Simulation summary

orthorhombic Pb2BiTaO6 in Amm2, No. 38, (001) plane strained biaxially by -1.5% by PBEsol => volume 16.6 Å³/atom
fluorite-type CoSi2 in Fm-3m, No. 225 by optB88-vdW => formation energy -0.36 eV/atom [experimental value: formation enthalpy -24.6 kcal/mol (298 K)]
tetragonal ZnIn2S4 in I-4, No. 82 by r²SCAN => hole mass (harmonic mean over directions) 0.489 m_e
2-MnP4 in P-1 by PBEsol => volume 14.2 Å³/atom [experimental value: volume 14.61 Å³/atom (diffraction)]